{"compound": "orthorhombic Na5InSe4", "space_group": "Pbca", "method": "HSE06", "computed min. direct gap [eV]": 2.81}
{"compound": "K2Cd3Te4", "space_group": "Pnma", "method": "HSE06", "computed min. direct gap [eV]": 2.36}
{"compound": "monoclinic LaSiAs2P", "space_group": "P2_1", "method": "r2SCAN0", "computed min. direct gap [eV]": 1.61, "mass density [g/cm³]": 4.94, "signed distance to the hull of all other phases (positive above) [meV/atom]": -36}
{"compound": "tetragonal MgGa2SiAs4", "space_group": "I-42m", "method": "HSE06", "computed min. direct gap [eV]": 1.61}
{"compound": "monoclinic Al6As4O15", "space_group": "C2/c", "method": "HSE06", "computed min. direct gap [eV]": 5.29}
{"compound": "CsHoCoSe3", "space_group": "Cmcm", "method": "HSE06", "remark": "4f levels left out", "computed min. direct gap [eV]": 2.32}
{"compound": "BaSe2", "space_group": "P63/mmc", "method": "optB86b-vdW", "computed min. direct gap [eV]": 1.37}
{"compound": "monoclinic ZnGaGeN3", "space_group": "P2_1", "experiment": "ZnGaGeN3 (alloy, P63mc): band gap = 3.03 eV (diffuse reflectance)", "method": "HSE06", "computed min. direct gap [eV]": 3.16, "computed electronic band gap Eg with SOC included [eV]": 3.16, "mass density [g/cm³]": 6.08, "signed distance to the hull of all other phases (positive above) [meV/atom]": 5}
{"compound": "orthorhombic Sc2SnO4", "space_group": "Pnma", "method": "B3LYP", "computed min. direct gap [eV]": 3.88, "computed electronic band gap Eg with SOC included [eV]": 3.74, "mass density [g/cm³]": 4.88, "signed distance to the hull of all other phases (positive above) [meV/atom]": 193}
{"compound": "monoclinic Sr2Sb2O5", "space_group": "P2_1/m", "method": "HSE06", "computed min. direct gap [eV]": 3.22, "computed electronic band gap Eg with SOC included [eV]": 3.08}
{"compound": "rhombohedral AlGeSe3", "space_group": "R-3", "method": "HSE06", "computed min. direct gap [eV]": 2.58}
{"compound": "monoclinic La4B6O15", "space_group": "C2/c", "method": "HSE06", "computed min. direct gap [eV]": 6.72, "computed electronic band gap Eg with SOC included [eV]": 6.53}
{"compound": "CsYFeS3", "space_group": "Cmcm", "method": "HSE06", "computed min. direct gap [eV]": 2.04}
{"compound": "PbHfCl6", "space_group": "C2", "method": "HSE06", "computed min. direct gap [eV]": 5.06, "computed electronic band gap Eg with SOC included [eV]": 4.53}
{"compound": "Mg2GeS4", "space_group": "Pnma", "method": "HSE06", "computed min. direct gap [eV]": 3.61}
{"compound": "trigonal potassium pentavanadate (K3V5O14)", "space_group": "P31m", "method": "r2SCAN", "computed min. direct gap [eV]": 2.49}
{"compound": "β-cristobalite-type germanium dioxide", "space_group": "I-42d", "experiment": "GeO2 (rutile, P42/mnm): band gap = 4.68 eV (10 K, optical absorption), band gap = 4.68 eV, density = 6.26 g/cm³ (X-ray)", "method": "HSE06", "computed min. direct gap [eV]": 5.99, "computed electronic band gap Eg with SOC included [eV]": 5.80, "mass density [g/cm³]": 3.50, "signed distance to the hull of all other phases (positive above) [meV/atom]": 10}
{"compound": "orthorhombic InGa2N3", "space_group": "Cmc2_1", "method": "r2SCANh", "computed min. direct gap [eV]": 2.10, "computed electronic band gap Eg with SOC included [eV]": 2.09, "mass density [g/cm³]": 6.56, "signed distance to the hull of all other phases (positive above) [meV/atom]": 12}
{"compound": "rhombohedral BaSc2Si2O8", "space_group": "R-3", "method": "HSE06", "computed min. direct gap [eV]": 4.65}
{"compound": "tetragonal MgCd4Se5", "space_group": "I-4", "method": "HSE06", "computed min. direct gap [eV]": 1.94}
{"compound": "monoclinic PdPt2P6", "space_group": "P2_1/c", "method": "HSE06", "computed min. direct gap [eV]": 1.26}
{"compound": "tetragonal CdZnSi2As4", "space_group": "I-4", "method": "r2SCAN", "computed min. direct gap [eV]": 1.28}
{"compound": "YMn2H", "space_group": "C2", "method": "r2SCAN", "computed min. direct gap [eV]": 0.14}
{"compound": "Mg4BeSe5", "space_group": "I-4", "method": "HSE06", "computed min. direct gap [eV]": 3.79}
{"compound": "HfTaO3N", "space_group": "Cm", "experiment": "Ta0.5Hf0.5N0.5O1.5 (alloy, P21/c): smallest direct gap = 2.66 eV (diffuse reflectance)", "method": "r2SCAN", "computed min. direct gap [eV]": 3.51}
{"compound": "hexagonal BaIn2P2", "space_group": "P6_3/mmc", "method": "HSE06", "computed min. direct gap [eV]": 0.79}
{"compound": "β-sodium borohydride", "space_group": "P4_2/nmc", "method": "HSE06", "computed min. direct gap [eV]": 7.64}
{"compound": "CuTa3O8", "space_group": "P-1", "method": "HSE06", "computed min. direct gap [eV]": 1.98}
{"compound": "orthorhombic GeOsS", "space_group": "Pmn2_1", "method": "r2SCAN+rVV10", "computed min. direct gap [eV]": 1.17}
{"compound": "tetragonal HgGa2GeAs4", "space_group": "I-4", "method": "HSE06", "computed min. direct gap [eV]": 0.08, "computed electronic band gap Eg with SOC included [eV]": 0.00, "mass density [g/cm³]": 6.13, "signed distance to the hull of all other phases (positive above) [meV/atom]": 39}
{"compound": "orthorhombic thionyl fluoride (SOF2)", "space_group": "Pmn2_1", "method": "HSE06+D3", "computed min. direct gap [eV]": 7.31, "mass density [g/cm³]": 2.07, "signed distance to the hull of all other phases (positive above) [meV/atom]": -25}
{"compound": "TiTaVO6", "space_group": "P42nm", "method": "HSE06", "computed min. direct gap [eV]": 2.44}